- Al3 As1 B3 N5 (space group Amm2): rev-vdW-DF2 crystal density 3.030 g/cm3, nearest-neighbor distance averaged over all atoms 1.620 Å, lattice constant a 6.250 Å, lattice parameter b 2.739 Å, c-axis lattice parameter 16.54 Å, average first-shell bond length around the As site 1.945 Å
- Cd1 O2 Sn1 (space group P4mm), in the PbSnO2 lattice: HSE06@PBE (remark: doubtful: the step to a band edge, which was taken from another method's bands, may not hold here) calculated band gap Eg 1.13 eV
- S4 Se3 Te1 W4 (space group Pm): r2SCAN+rVV10 volume 20.1 Å³/atom
- Ba1 Ca1 O6 Sn2 (space group Amm2): PBEsol (remark: doubtful) direction-averaged hole mass mh (harmonic mean) 1.379 m₀
- As1 Ga4 P1 Sb2 (space group I-4): r²SCAN (remark: without LO-TO splitting) highest-frequency Γ mode without LO–TO splitting 342 cm⁻¹
- aluminum nitride (AlN), nanosheet, +0.8% in-plane biaxial strain: PBE calculated smallest valence-to-conduction band gap at the same k-point 3.563 eV
- titanium dioxide (TiO2) (space group P42/nmc): PBEsol calculated smallest valence-to-conduction band gap at the same k-point 2.533 eV; vs measured: TiO2 (anatase, I41/amd): smallest direct gap = 3.98 eV (experiment quoted from earlier work)
- Co1 Ni2 Ru1 Si8 (space group P2/m): SevenNet-l3i5 (machine-learned potential) volume 13.6 Å³/atom